Calculated properties

In the lab, La2Sn2O7 (Fd-3m) shows an optical gap of 3.93 eV (cubic, hydrothermal powder, 13 nm crystallites, from absorption edge, UV-vis diffuse reflectance). Calculations on cubic La2Sn2O7 (space group Fd-3m) with GW (G0W0 from r²SCAN) yield a calculated lowest direct bandgap of 4.662 eV.
With MACE-MPA-0+D3(BJ) (machine-learned potential), we obtain for rhombohedral LaHI2 (space group R3m) a c44 of 4.14 GPa and a ν_VRH of 0.257.
With hybrid DFT (HSE06), we obtain for Y2Pt4In3 (space group P-3m1) an electronic density of states near the Fermi level (within about 0.2 eV) of 0.366 states/eV per atom.
Calculations on Pt7Ni2 (space group P-31m) (spins ferromagnetic) with PBEsol+SOC yield a calculated VBM–CBM gap of 0.00 eV.
Experimentally, Ga2Te5 (I4/m) has a smallest direct gap of 1.36 eV (film, optical absorption corrected for scattering). With HSE06+D3, we obtain for orthorhombic Ga2Te5 (space group Cmc21) (uniaxial [100] strain of +1.6%, laterally clamped) a calculated lowest direct bandgap of 1.407 eV.
Calculations on tetragonal TaPt8 (space group I4/mmm) with BEEF-vdW yield an electronic density of states near the Fermi level (within about 0.2 eV) of 0.921 states/eV per atom.
With DFT (r2SCAN), we obtain for tetragonal LaAuGa2Al4 (space group P4/mmm) an electronic density of states near the Fermi level (within about 0.2 eV) of 0.222 states/eV per atom, an isotropic shear modulus μ (Hill approximation) of 45.93 GPa, an E_Hill of 117.8 GPa, a c11 of 129.0 GPa, a c12 of 64.14 GPa and a c13 of 70.14 GPa.
Calculations on monoclinic NiPd7Al8 (space group Cm) with DFT (r2SCAN) yield a formation enthalpy of -0.68 eV/atom.
With mBJ, we obtain for HZn2PSe5 (space group P-1) (remark: doubtful) an electron band mass of 1.61 m_e.
Calculations on KRb5Au2Br4 (space group C2/m) with r²SCAN+SOC yield a calculated VBM–CBM gap of 3.63 eV.
As measured, unstrained CuGaS2 (chalcopyrite, I-42d) has a hole mass of 0.69 m_e. Calculations on chalcopyrite CuGaS2 (uniaxial [100] strain of +1.5%, laterally clamped) with DFT-LDA yield a harmonic average of the effective mass of holes over crystal directions of 0.384 m_e.
Calculations on trigonal RbFeO6I (space group P312) (at 5 gigapascals) with hybrid DFT (HSE06) yield a reflectance at 589 nm of 10.97 %, an index of refraction n for 589 nm light of 1.991, an optical constant k at λ = 589 nm of 0.000, an index of refraction n for 193 nm light of 1.962 and an optical constant k at λ = 193 nm of 0.604.